DFT results

formula  space group  case  lab value  theory  mean atomic volume [Å^3/atom]
Heusler AlPd2Hf  -  -  -  LDA  15.6
wurtzite ZnO  P63mc  at 5 GPa  ZnO (P63mc) at ambient pressure: volume 11.80 Å³/atom (diffraction)  PBE  12.0
rock-salt ZrN  Fm-3m  -  volume 11.99 Å³/atom (diffraction)  vdW-DF  12.5
HfIr3  Pm-3m  -  volume 15.23 Å³/atom (diffraction)  PBE  15.6